Calculations on TiV8 in I4/mmm, no. 139 with r²SCAN yield an enthalpy of formation of 0.10 eV/atom.

Calculations on AgNpO4 in P2_1/c, no. 14 with r²SCAN yield an enthalpy of formation of -2.01 eV/atom.

Calculations on Tl2Te3 in Cc with r2SCAN+rVV10 yield an enthalpy of formation of -0.18 eV/atom. As measured, Tl2Te3 (C2/c) has a formation enthalpy of -90.2 kJ/mol (at 298 K, by electromotive force measurements).

With r2SCANh, we obtain for HgSn4S8 in R-3m an enthalpy of formation of -0.39 eV/atom.

Calculations on Bi11SnF36 in C2 with r2SCAN0 yield an enthalpy of formation of -2.57 eV/atom.

With r²SCAN, we obtain for Ba3Mo2O8 in C2/c, no. 15 an enthalpy of formation of -2.67 eV/atom.

With HSE, we obtain for ordered InAs0.25P0.75 in Amm2, no. 38 an enthalpy of formation of -0.33 eV/atom.

With r²SCAN, we obtain for Ni6SnTe2 in I4mm, no. 107 an enthalpy of formation of -0.14 eV/atom.

Calculations on zinc gallate in Imma, no. 74 with HSE yield an enthalpy of formation of -1.83 eV/atom.

Calculations on AlMoO3 in P2_1/m, no. 11 with r2SCAN+U+rVV10 yield an enthalpy of formation of -2.57 eV/atom.

Calculations on AgHg2BSe4 in I-4, no. 82 with r2SCAN+rVV10 yield an enthalpy of formation of -0.16 eV/atom.

With r²SCAN, we obtain for YCu5Sn in Pnma, no. 62 an enthalpy of formation of -0.27 eV/atom.

Calculations on rhombohedral boron carbide with r²SCAN yield an enthalpy of formation of -0.05 eV/atom. Experimentally, it has a formation enthalpy of -72 kJ/mol (rhombohedral, 298 K).

Calculations on ordered Hf0.875Zr0.125SnF6 in Fm-3m, no. 225 with r2SCAN0 yield an enthalpy of formation of -3.45 eV/atom.

With r²SCAN, we obtain for ordered In0.5GaAl0.5O3 in P-1, no. 2 an enthalpy of formation of -2.29 eV/atom.

Calculations on Sr2Pb(AsO4)2 in R-3m, no. 166 with r²SCAN yield an enthalpy of formation of -2.16 eV/atom.